{"formula": "Ba3LuRuIrO9", "sg": "P63mc", "xc": "r2SCAN meta-GGA", "energy above hull [meV/atom]": 2, "cohesive energy [eV/atom]": 5.74, "density [g/cm³]": 7.95, "formation energy with spin-orbit coupling [eV/atom]": -2.459}
{"formula": "PtBe5", "sg": "F-43m", "xc": "r2SCAN meta-GGA", "computed band gap [eV]": 0.12}
{"formula": "HfZr5", "sg": "Cmmm", "xc": "r2SCAN meta-GGA", "formation energy [eV/atom]": 0.07}
{"formula": "MgPtZn11", "sg": "C2/m", "xc": "r2SCAN meta-GGA", "absorption of a small sphere in water (400 to 700 nm) [μm²/μm³]": 9.8, "absorption of a small sphere in water (700 to 1350 nm) [μm²/μm³]": 2.4}
{"formula": "SmBiNi2O6", "sg": "R3", "xc": "r2SCAN+U", "volume [Å³/atom]": 12.1}
{"formula": "Mg5Au4In", "sg": "P4/mmm", "xc": "r2SCAN meta-GGA", "formation energy [eV/atom]": -0.52}
{"formula": "Cs2AgCaCl6", "sg": "P4/mmm", "xc": "r2SCAN+rVV10", "formation energy [eV/atom]": -2.02}
{"formula": "CaNiO3", "sg": "I4/mcm", "xc": "r2SCAN+U", "spin polarisation at Fermi level [%]": 100}
{"formula": "YbGa2", "sg": "P6/mmm", "xc": "r2SCAN meta-GGA", "computed band gap with spin-orbit coupling [eV]": 0.00}
{"formula": "ScFeC2", "sg": "P4/nmm", "xc": "r2SCAN meta-GGA", "log moment slope with log volume": 1.45, "hydrostatic bulk modulus [GPa]": 177}
{"formula": "LaCu9Si4", "sg": "I4/mcm", "xc": "r2SCAN meta-GGA", "colour CIELAB (L*)": 81, "colour CIELAB (a*)": 0.00, "colour CIELAB (b*)": 2, "colour CIELAB (C*)": 3}
{"formula": "gallium sesquiselenide", "sg": "I41md", "measured": "Ga2Se3 (Cc): bulk modulus = 51 GPa (powder, high-pressure X-ray diffraction)", "xc": "r2SCAN+rVV10", "bulk modulus [GPa]": 29}
{"formula": "ScNbH4", "sg": "P4/mmm", "xc": "r2SCAN meta-GGA", "states at the Fermi level per eV per atom of its element (Sc 3d)": 0.45, "states at the Fermi level per eV per atom of its element (Nb 4d)": 1.13, "states at the Fermi level per eV per atom of its element (H 1s)": 0.004}
{"formula": "CaRu2B2", "sg": "C2/c", "xc": "r2SCAN meta-GGA", "nearest neighbours (Ru–B) [Å]": 2.02, "nearest neighbours (Ca–B) [Å]": 2.82}
{"formula": "FeCl2F2", "sg": "Cmmm", "xc": "r2SCAN+U+rVV10", "electron mass (along c) [m_e]": 0.22}
{"formula": "Cu5Si2S7", "sg": "Cc", "xc": "r2SCAN meta-GGA", "electrons per atom (filled shells, Cu 3d)": 9.7, "band centre from the Fermi level (filled shells, Cu 3d) [eV]": -1.95, "electrons per atom (filled shells, Si 3p)": 2.2, "electrons per atom (filled shells, S 3p)": 4.8, "band centre from the Fermi level (filled shells, S 3p) [eV]": -4.22}
{"formula": "CsAgHfCl6", "sg": "P-31c", "xc": "HSE06 hybrid DFT", "computed least direct gap [eV]": 4.43, "computed band gap with spin-orbit coupling [eV]": 4.37, "computed least direct gap with spin-orbit coupling [eV]": 4.37}
{"formula": "RuTeSe", "sg": "P213", "xc": "r2SCAN meta-GGA", "shear modulus [GPa]": 90.5, "Young's modulus [GPa]": 221, "Poisson ratio": 0.22, "density [g/cm³]": 8.51, "hydrostatic bulk modulus [GPa]": 131, "universal anisotropy index": 0.24}
{"formula": "BaSr5Ca6", "sg": "C2/m", "xc": "r2SCAN meta-GGA", "formation energy [eV/atom]": 0.02}
{"formula": "orthorhombic Cr2Mo3O12", "sg": "Pbcn", "xc": "HSE06 hybrid DFT", "sizes of the largest moments within atomic spheres (Cr) [μB]": 2.39}
{"formula": "RuPO4", "sg": "Cmcm", "xc": "r2SCAN meta-GGA", "magnetic moment [μB/atom]": 0.00}
{"formula": "Dy2CF2", "sg": "P-3m1", "xc": "r2SCAN meta-GGA", "distance to the next valence band [eV]": 0.00}
{"formula": "Ti8GaSi2", "sg": "C2/m", "xc": "r2SCAN meta-GGA", "states at the Fermi level [per eV per atom]": 0.60}
{"formula": "Rb2PbP4O12", "sg": "I-4", "xc": "r2SCAN meta-GGA", "electron mass (in the ab plane) [m_e]": 2.5, "electron mass (along c) [m_e]": 1.2}
{"formula": "Cr2Ni6Rh", "sg": "Fmmm", "xc": "r2SCAN meta-GGA", "shear modulus [GPa]": 101, "Young's modulus [GPa]": 256, "Poisson ratio": 0.27, "density [g/cm³]": 9.04, "hydrostatic bulk modulus [GPa]": 186, "universal anisotropy index": 0.99}
{"formula": "Cs2CuF8", "sg": "C2/m", "xc": "r2SCAN meta-GGA", "mean Bader basin volume (Cs) [Å³]": 37.2, "mean Bader basin volume (Cu) [Å³]": 6.3, "mean Bader basin volume (F) [Å³]": 15.1}
{"formula": "La5AuZn4", "sg": "P4/mmm", "xc": "r2SCAN meta-GGA", "mean Bader basin volume (La) [Å³]": 25.1, "mean Bader basin volume (Au) [Å³]": 31.3, "mean Bader basin volume (Zn) [Å³]": 27.0}
{"formula": "CrTa3(PO4)6", "sg": "R3", "xc": "r2SCAN+U", "mean Bader charge (Cr) [e]": 2.06, "mean Bader charge (Ta) [e]": 3.18, "mean Bader charge (P) [e]": 3.92, "mean Bader charge (O) [e]": -1.46}
{"formula": "Ta4Nb5In", "sg": "P4/mmm", "xc": "r2SCAN meta-GGA", "nearest neighbours (Ta–Nb) [Å]": 2.82, "nearest neighbours (Nb–In) [Å]": 2.94}
{"formula": "AcPdSb", "sg": "P63/mmc", "xc": "r2SCAN+rVV10", "band centre from the Fermi level (filled shells, Sb 5s) [eV]": -10.01, "electrons per atom (filled shells, Sb 5p)": 3.6, "band centre from the Fermi level (filled shells, Sb 5p) [eV]": -3.19}
{"formula": "YNi2Sn", "sg": "P63/mmc", "xc": "r2SCAN meta-GGA", "remark": "metallic, and in good metals electrons carry most of the heat", "bulk over shear modulus": 1.99, "longitudinal sound speed [km/s]": 4.85, "transverse sound speed [km/s]": 2.66, "mean sound speed [km/s]": 2.96, "Debye temperature [K]": 339, "minimum lattice thermal conductivity [W/(m K)]": 0.84}
{"formula": "RbLi6BiO6", "sg": "R-3m", "xc": "r2SCAN meta-GGA", "volume [Å³/atom]": 10.8}